Computed values

* GaP in F-43m, on the lattice of GaAs: DFT (r2SCAN) computed smallest valence-to-conduction band gap at the same k-point 1.361 eV; vs observed: unstrained GaP (F-43m): smallest direct gap 2.88 eV (0 K, optical absorption)
* AlAsO4 in I-4, +1.6% biaxial strain in (001), no Poisson relaxation: HSE06@PBE computed smallest valence-to-conduction band gap at the same k-point 6.304 eV
* tin indium oxide Sn3In2O6 in I4/mmm, in the unit cell of Pb3In2O6: DFT (PBEsol) (remark: doubtful: the gap is so narrow that the bands may be crossed or inverted) computed smallest valence-to-conduction band gap at the same k-point 0.058 eV
* InScNP in P3m1: DFT (PBE) computed smallest valence-to-conduction band gap at the same k-point 0.995 eV
* strontium lead tin oxide SrPbSn2O6 in Pmm2: rSCAN computed smallest valence-to-conduction band gap at the same k-point 2.279 eV
* SiO2 in I4_1/amd: B3LYP computed smallest valence-to-conduction band gap at the same k-point 8.861 eV; vs observed: SiO2 (P42/mnm): optical gap 8.75 eV (single crystal, 290 K, optical absorption threshold)
* calcium scandium niobium oxide Ca2ScNbO6 in P4/mmm: PBE0 computed smallest valence-to-conduction band gap at the same k-point 3.404 eV
* Al2Ga4P3As3 in P1: DFT (PBEsol) computed smallest valence-to-conduction band gap at the same k-point 1.343 eV
* InGaPAs in R3m, +1.5% uniaxial strain along [0001]: HSEsol computed smallest valence-to-conduction band gap at the same k-point 0.529 eV
* InAl2N3 in I-4m2: GW (G0W0 from PBE) computed smallest valence-to-conduction band gap at the same k-point 2.921 eV
* BiScO3 in Pm-3m: DFT (PBEsol) computed smallest valence-to-conduction band gap at the same k-point 0.976 eV
* NaLiTaNbO6 in R3: HSE06@PBE computed smallest valence-to-conduction band gap at the same k-point 6.200 eV
* sodium lithium aluminum oxide NaLiAl2O4 in C2/m: DFT (r2SCAN) computed smallest valence-to-conduction band gap at the same k-point 6.568 eV
* GaAlN2 in P3m1, +0.8% biaxial strain in the (0001) plane: HSE06@PBE computed smallest valence-to-conduction band gap at the same k-point 4.050 eV
* BiSbS3, free-standing 2D crystal: HSE06@PBE computed smallest valence-to-conduction band gap at the same k-point 1.684 eV
* magnesium zinc oxide MgZnO2 in P3m1, (0001) in-plane biaxial strain of +3%: DFT (r2SCAN) computed smallest valence-to-conduction band gap at the same k-point 2.188 eV; vs observed: MgZnO2 (alloy, P63mc): band gap 4.5 eV (film)